Task: estimate the r²SCAN+rVV10 result for a BaF2(110) (Fm-3m)/PtO2(010) (Pnnm) stack.
Answer: work of separation (WoS) 0.310 J/m2, shortest distance across the interface 2.92 Å and interface dipole potential -0.549 eV

Q: What does r²SCAN+rVV10 give for a K2Se(110) (Fm-3m)/Cu3TaS4(110) (P-43m) stack?
A: The work of separation (WoS) is 1.16 J/m2, the shortest distance across the interface is 2.29 Å and the interface dipole potential is -1.04 eV.

Task: estimate the r²SCAN+rVV10 with HSE06 band edges result for ZrS2 on MoS2 (remark: this method failed a lab check: barrier for holes).
Answer: valence band offset Ev(MoS2) − Ev(ZrS2) 0.732 eV

Task: estimate the r²SCAN+rVV10 with HSE06 band edges result for ZnS(110) (F-43m) on top of Al2O3(100) (C2/m), lattice match 2.
Answer: valence band offset Ev(ZnS) − Ev(Al2O3) 1.27 eV and conduction band offset Ec(ZnS) − Ec(Al2O3) -1.96 eV

Q: What does r²SCAN+rVV10 give for P4/mmm FePt(001) on Pnma CaZrO3(100)?
A: The shortest distance across the interface is 1.95 Å and the interface dipole potential is 1.29 eV.

Q: What does r²SCAN+rVV10 give for 1L-GaS/1L-GaSe?
A: The binding energy per unit area is 12.3 meV Å⁻², the interlayer distance d is 3.53 Å and the interface dipole energy is -0.0291 eV.

Task: estimate the r²SCAN+rVV10 result for a ZnO(11-20) (P63mc)/As2Te3(001) (C2/m) stack, lattice match 2.
Answer: work of separation (WoS) 0.525 J/m2, shortest distance across the interface 1.89 Å and interface dipole potential 0.490 eV

Q: What does r2SCAN give for In2Rh2RuHf (P4/nmm)?
A: The elastic shear modulus is 82 GPa and the Young's modulus of elasticity is 215 GPa.

Q: What does r²SCAN+rVV10 give for P21/m MoTe2(001) on I4/mmm Ba2ZnN2(101)?
A: The shortest distance across the interface is 3.55 Å and the interface dipole potential is 3.04 eV.

Task: estimate the r²SCAN+rVV10 result for a Mo5Si3(101) (I4/mcm)/NbPd3(112) (I4/mmm) stack.
Answer: work of separation (WoS) 4.21 J/m2, shortest distance across the interface 2.48 Å and Φ(Mo5Si3) − Φ(NbPd3) -0.443 eV

Task: estimate the r²SCAN+rVV10 with HSE06 band edges result for CaF2(110) (Fm-3m) on top of SrV2O6(101) (Pnma), lattice match 2.
Answer: valence band offset Ev(CaF2) − Ev(SrV2O6) -2.41 eV and conduction band offset Ec(CaF2) − Ec(SrV2O6) 2.88 eV

Q: What does r²SCAN+rVV10 give for a HfO2(11-1) (P21/c)/AgInO2(01-12) (R-3m) stack?
A: The work of separation (WoS) is 1.55 J/m2, the shortest distance across the interface is 2.16 Å and the interface dipole potential is 0.602 eV.

Task: estimate the r²SCAN+rVV10 with HSE06 band edges result for F-43m GaSb(110) on R-3m RbLaSe2(10-14).
Answer: valence band offset Ev(GaSb) − Ev(RbLaSe2) 1.41 eV and conduction band offset Ec(GaSb) − Ec(RbLaSe2) -0.847 eV

Q: What does r²SCAN+rVV10 give for an Y3GaO6(110) (Cmc21)/AlNbO4(20-1) (C2/m) stack?
A: The work of separation (WoS) is 1.15 J/m2, the shortest distance across the interface is 1.88 Å and the interface dipole potential is -0.320 eV.

Task: estimate the r²SCAN+rVV10 with HSE06 band edges result for AlP(110) (F-43m) on top of Cu3NbS4(110) (P-43m).
Answer: valence band offset Ev(AlP) − Ev(Cu3NbS4) 0.412 eV and conduction band offset Ec(AlP) − Ec(Cu3NbS4) 0.0991 eV

Task: estimate the r2SCAN result for V3Si on InAs(110).
Answer: interfacial energy 0.881 J/m2

Q: What does r²SCAN+rVV10 with HSE06 band edges give for 1L-WSeS/1L-ZrSe2?
A: The conduction band offset Ec(WSeS) − Ec(ZrSe2) is 0.894 eV.

Task: estimate the r²SCAN+rVV10 with HSE06 band edges result for ScPt(110) (Pm-3m) on top of InOF(011) (Fddd) (remark: this method failed a lab check: a barrier's change between two metals on one substrate).
Answer: Schottky barrier height for electrons -0.239 eV and Schottky barrier height for holes 3.38 eV

Q: What does HSE06 with spin–orbit coupling give for the Ga0.875In0.125N–Ga0.625In0.375N heterointerface grown on In0.1875Al0.375Ga0.4375N(0001) (remark: this method failed a lab check: barrier for holes)?
A: The valence band offset Ev(In0.125Ga0.875N) − Ev(In0.375Ga0.625N) is -0.238 eV.

Q: What does r2SCAN give for Ga2Ti2O7 (P2/m)?
A: The calculated density is 4.84 g cm⁻³, the energy above the lowest-energy combination of other phases is 11 meV per atom and the E_coh is 5.93 eV atom⁻¹.

Q: What does r2SCAN give for the Cu(Ba) solid solution?
A: The change in stacking fault energy per unit solute concentration is -7.21 mJ/m² per at.%, the stacking fault energy (SFE) of the pure host is 51.1 mJ/m² and the volume increase per atom of solute in solid solution is 25.4 Å³.

Q: What does HSE06 with spin–orbit coupling give for Al0.625Ga0.375N/Al0.75Ga0.25N on AlN(10−10) (remark: this method failed a lab check: barrier for holes)?
A: The valence band offset Ev(Al0.625Ga0.375N) − Ev(Al0.75Ga0.25N) is 0.129 eV.

Q: What does r2SCAN give for HfGa5AcLa4SrO18 (P3)?
A: The calculated density is 7.64 g cm⁻³, the energy above the lowest-energy combination of other phases is 16 meV per atom and the E_coh is 6.16 eV atom⁻¹.

Q: What does r²SCAN+rVV10 give for Pnma SrSnO3(010) on Fm-3m CaS(100)?
A: The work of separation (WoS) is 2.04 J/m2, the shortest distance across the interface is 2.40 Å and the interface dipole potential is -0.132 eV.

Task: estimate the r²SCAN+rVV10 result for an Al(100) (Fm-3m)/YbIn(100) (Pm-3m) stack.
Answer: work of separation (WoS) 1.98 J/m2, shortest distance across the interface 2.88 Å and Φ(Al) − Φ(YbIn) 1.40 eV

Task: estimate the r²SCAN+rVV10 with HSE06 band edges result for K2SiF6(111) (Fm-3m) on top of SnO2(101) (P42/mnm).
Answer: valence band offset Ev(K2SiF6) − Ev(SnO2) -1.24 eV and conduction band offset Ec(K2SiF6) − Ec(SnO2) 6.11 eV

Task: estimate the r²SCAN with HSE06 band edges result for a-HfO2 with an IrRh metal gate (remark: a learned potential made the glass; doubtful).
Answer: Schottky barrier height for holes 3.05 eV

In the lab, SiC (F-43m) shows a volume of 10.35 Å³/atom (diffraction).
Task: estimate the r2SCAN result for 3C-SiC (F-43m).
Answer: atomic volume 10 A^3/atom

Task: estimate the r²SCAN+rVV10 with HSE06 band edges result for GaP(110) (F-43m) on top of Al2O3(100) (C2/m).
Answer: valence band offset Ev(GaP) − Ev(Al2O3) 1.77 eV and conduction band offset Ec(GaP) − Ec(Al2O3) -2.65 eV

Q: What does r2SCAN give for the 4H-SiC–a-ZrO2 interface (remark: a learned potential made the glass)?
A: The density of the dielectric is 5.26 g cm⁻³ and the insulator ε∞ is 4.53.

Q: What does r2SCAN give for Ge(110) contacted by Bi?
A: The interfacial energy is 0.532 J/m2.

Q: What does r2SCAN give for Sc3GaO (Pm-3m)?
A: The formation energy is -1.6 eV atom⁻¹.